When the cubic CdSe(110)/ilmenite-type CaSnO$_3$(01-12) heterointerface is calculated with r2SCAN+rVV10 with HSE06 band edges, the valence-band edge of CdSe above that of CaSnO$_3$ is 1.98 eV and the conduction-band edge of CdSe above that of CaSnO$_3$ is -1.44 eV.

When La$_2$CrO$_6$ [C2/c, monoclinic] is calculated with r2SCAN+rVV10, the volume per atom is 14.1 Å³/atom. Experiment gives it a volume of 14.26 Å³/atom (diffraction).

We ran r2SCAN+rVV10 on a B35 CoSn(0001)/palmierite-type Ba$_3$V$_2$O$_8$(0001) junction and found that its shortest nearest-neighbour distance across the interface is 2.42 Å and its interface dipole Δ is 2.49 eV.

When a tetragonal ZnSnAs$_2$(100)/monoclinic Ga$_2$O$_3$(100) junction is calculated with r2SCAN+rVV10, the work of separation per unit area is 0.565 J/m^2, the shortest nearest-neighbour distance across the interface is 2.09 Å and the interface dipole Δ is -0.347 eV.